CoPd2Te2 (cobalt palladium telluride) (space group Ibam), (010) face
functional: r2SCAN
r²SCAN adsorption energy of O: 2.32 eV
r2SCAN Ead(CO): -0.38 eV
r²SCAN adsorption energy difference ΔE_O − ΔE_CO: 2.703 eV

shortite Na2Ca2(CO3)3
functional: r2SCAN+rVV10
formation enthalpy: -2.28 eV per atom

La8RuV7O32 (lanthanum ruthenium vanadium oxide) (space group P1)
functional: HSE06
remark: the magnetic order is undecided
net magnetic moment μ: 0.02 μB/atom

ScHf6N (scandium hafnium nitride) (space group C2/c)
functional: r2SCAN+rVV10
shear modulus: 73 GPa
Young's modulus (Y): 182 GPa

intermetallic Nd2Co3Al9 (space group Cmcm)
functional: r2SCAN
shear modulus: 78 GPa
Young's modulus (Y): 191 GPa

K5P3O10 (space group C2/c)
functional: r2SCAN+rVV10
net magnetic moment μ: 0.00 μB/atom

M-type GdTaO4 (space group C2/c)
functional: r2SCAN
net magnetic moment μ: 0.00 μB/atom
observed: saturation moment per atom 1.147 μB (powder, saturating magnetisation at 2 K and 9 T)

Mg3Ga2Se6 (space group R3)
functional: HSE06
calculated band gap: 2.38 eV

Ge2Te3 (space group C2/c)
functional: r2SCAN+rVV10
formation enthalpy: -0.01 eV per atom

ZnMnSi2O6 (space group P21/c)
functional: r2SCAN+U
calculated density: 4.13 g/cm3
formation energy ΔEcp relative to the most competing phases: 20 meV per atom

Zn2Zr3O8 (space group P63mc)
functional: r2SCAN
formation enthalpy: -2.92 eV per atom

ZrP2 (zirconium phosphide) (space group Pnma), (001) face
functional: r2SCAN+rVV10
surface energy per unit area: 1.62 J/m²

HgCN5H2 (space group P21/c)
functional: r2SCAN+rVV10
shear modulus: 9 GPa
Young's modulus (Y): 26 GPa

Ni2Zn3Ge (space group Fd-3m), (100) surface
functional: RPBE
N adsorption energy (RPBE): 0.95 eV

ScGa7N8 (space group Cm), interstitial Sc
functional: a hydrogen-like model (on r2SCAN's band mass)
remark: a hydrogen-like estimate
EC − ED: 0.03 eV

KCuO2 (potassium copper oxide) (space group Cmcm)
functional: r2SCAN
electron polaron level below the CBM: 0.81 eV
electron self-trapping energy: 0.19 eV
Cu-centered electron polaron level depth: 0.81 eV

Ga17O16(AsPO6)(AsO4)5 (space group P1)
functional: r2SCANh
formation enthalpy: -1.81 eV per atom

BiSbTe3 (space group R3m)
functional: r2SCAN+D4
formation enthalpy: -0.20 eV per atom

BiPdS (space group P213), (100) surface
functional: RPBE
remark: on (100), C next to Pd, O to S
dissociative adsorption barrier of gas-phase CO2 (RPBE): 2.451 eV
DFT-RPBE energy of side-by-side CO2 dissociation products: 2.22 eV
RPBE transition-state energy for CO2 dissociation: 2.45 eV

10H-ZnS
functional: r2SCAN
average volume per atom: 19.6 A^3/atom
observed: volume 19.76 Å³/atom (10-layer polytype, diffraction)

Ca11Al14O32 (calcium aluminum oxide) (space group C2), Cu-on-Al substitution (CuAl)
functional: r2SCAN, against HSE06's band edges
EC − ED: 4.21 eV
acceptor ionization energy: 2.54 eV
min(ET − EV, EC − ET) for the deepest defect level: 2.36 eV

ordered Mg0.2Zn0.8S (space group I-4), neutral Zn-site vacancy (VZn)
functional: r2SCAN+rVV10
vacancy-induced change in total magnetic moment: 0.00 μ_B

Ag2HgSnTe2Se2 (space group P1)
functional: r2SCAN+rVV10
shear modulus: 12 GPa
Young's modulus (Y): 32 GPa

β-tin Ge (space group I41/amd), NM calculation
functional: r2SCAN
average volume per atom: 18.7 A^3/atom
observed: Ge (Fd-3m): volume 22.64 Å³/atom (298 K, diffraction)

Rb2CaCl4 (rubidium calcium chloride) (space group I4/mmm)
functional: r2SCAN
incompressibility: 21 GPa

Nb4O5 (niobium oxide) (space group P42/nmc)
functional: r2SCAN
elongation of the equilibrium crystal shape: 1.05
equilibrium morphology flatness: 1
weighted surface energy of the Wulff shape: 1.572 J/m²
5 nm particle formation energy: -2.253 eV per atom
sphericity of the equilibrium crystal shape: 0.90

rutile TiO2 (space group P42/mnm)
functional: HSE06 (on a learned potential's structures, which DFT didn't relax again where its forces were small, with any size correction from that potential's own relaxations, and in HSE06's lattice)
HSE06 migration energy for vacancy-mediated O diffusion along the most favorable pathway: 1.12 eV

Nb4GaB (space group P4/mcc)
functional: PBEsol
net magnetic moment μ: 0.00 μB/atom

LiGaSe2 (lithium gallium selenide) (space group Pna21)
functional: r2SCAN
shear modulus: 19 GPa
Young's modulus (Y): 50 GPa

CIF3 (space group Cmce)
functional: a fit to the RPA's screening (on r2SCAN's bands)
reciprocal screening length: 1.25 Å⁻¹

intermetallic LiAl12(001) surface (space group I4/mmm), slab: large
functional: r2SCAN
r²SCAN adsorption energy of O: -1.876 eV

intermetallic Mn7Os3 (space group P21)
functional: r2SCAN
incompressibility: 142 GPa